Calculations on NaAuSe (space group Pnma, orthorhombic) with hybrid DFT (HSE06) yield a theoretical least direct gap of 2.62 eV and a theoretical band gap with spin-orbit coupling of 2.28 eV.
With hybrid DFT (HSE06), we obtain for CdICl (space group P3m1, trigonal) a theoretical least direct gap of 3.05 eV.
Calculations on NaPS₂ (space group P2₁/m, monoclinic) with HSE06+D3 yield a theoretical least direct gap of 0.60 eV and a density of 2.19 g/cm³.
With hybrid DFT (HSE06), we obtain for SrLaCrS₄ (space group I4mm, tetragonal) a theoretical least direct gap of 2.10 eV.
Calculations on scheelite-type AgTcO₄ with hybrid DFT (HSE06) yield a theoretical least direct gap of 2.76 eV.
With hybrid DFT (HSE06), we obtain for LiCuZrI₆ (space group P3, trigonal) a theoretical least direct gap of 2.35 eV.
Calculations on TiIrBi (space group F-43m) with hybrid DFT (HSE06) yield a theoretical least direct gap of 1.39 eV.
Calculations on LaBiMn₂O₆ (space group R3, rhombohedral) with PBE0 yield a theoretical least direct gap of 2.66 eV and a density of 7.58 g/cm³.
With hybrid DFT (HSE06), we obtain for TlCl (space group Cmcm, orthorhombic) a theoretical least direct gap of 3.06 eV. When TlCl (CsCl structure, Pm-3m) is measured, the smallest direct gap is 3.41 eV (4.2 K, X6+ to X6-).
Calculations on Na₂BaSb₄O₈ (space group P4̄, tetragonal) with DFT (r2SCAN) yield a theoretical least direct gap of 2.87 eV.
With hybrid DFT (HSE06), we obtain for LiCrTeSe (space group R3m, rhombohedral) a theoretical least direct gap of 1.81 eV.
With hybrid DFT (HSE06), we obtain for DyOBr (space group P4/nmm) (remark: 4f levels left out) a theoretical least direct gap of 5.64 eV.
Calculations on AcCuOS (space group Cmme, orthorhombic) with hybrid DFT (HSE06) yield a theoretical least direct gap of 2.53 eV.
Calculations on SrB₂S₄ (space group I422, tetragonal) with hybrid DFT (HSE06) yield a theoretical least direct gap of 3.69 eV.
With hybrid DFT (HSE06), we obtain for In₃AlO₆ (space group R3, rhombohedral) a theoretical least direct gap of 3.49 eV.
Calculations on Cs2Se3S2 (space group P212121) with hybrid DFT (HSE06) yield a theoretical least direct gap of 1.36 eV.
Calculations on GaSiSe (space group R3̄m, rhombohedral) with HSE06+D3 yield a theoretical least direct gap of 1.58 eV, a density of 4.37 g/cm³ and an energy above competing phases of 5 meV/atom.
With hybrid DFT (HSE06), we obtain for lithium azide (LiN3) (space group C2/m) a theoretical least direct gap of 5.60 eV, a density of 1.84 g/cm³ and an energy above competing phases of 89 meV/atom. Measurements on LiN3 (C2/m) find a density of 1.83 g/cm³ (monoclinic).
Calculations on Rh₂O₃(III) with DFT (r2SCAN) yield a theoretical least direct gap of 0.95 eV. Experimentally, it has a band gap of 1.2 eV (III).
With hybrid DFT (HSE06), we obtain for GeMoO₄ (space group I4₁/a, tetragonal) a theoretical least direct gap of 2.85 eV.
With hybrid DFT (HSE06), we obtain for chalcopyrite AgGaSe2 (space group I-42d) a theoretical least direct gap of 1.39 eV, a density of 5.54 g/cm³ and an energy above competing phases of -65 meV/atom. Experimentally, it has a band gap of 1.76 eV (powder, room-temperature reflectance) and a density of 5.7 g/cm³ (chalcopyrite, 298 K).
With hybrid DFT (HSE06), we obtain for MoO₂Cl₂ (space group Pna2₁, orthorhombic) a theoretical least direct gap of 3.60 eV.
With hybrid DFT (HSE06), we obtain for CsSnBr₂Cl (space group P2₁/c, monoclinic) a theoretical least direct gap of 3.00 eV and a theoretical band gap with spin-orbit coupling of 2.94 eV. When CsSnBr2Cl (alloy, Pm-3m) is measured, the band gap is 2.1 eV (diffuse reflectance).
Calculations on MgTi₂O₂(PO₄)₂ (space group P2₁/c, monoclinic) with hybrid DFT (HSE06) yield a theoretical least direct gap of 5.18 eV. When it is measured, the band gap is 3.37 eV (powder, diffuse reflectance).